How well do first-principles methods describe K2CuF4 (Cmce)?

Volume: calculated: GGA-PBE 16.49 Å³/atom; r2SCAN+U 15.47 Å³/atom; r2SCAN+U+rVV10 15.14 Å³/atom; r2SCAN+rVV10 15.1 Å³/atom; r²SCAN 15.44 Å³/atom | expt.: 15.85 Å³/atom (diffraction)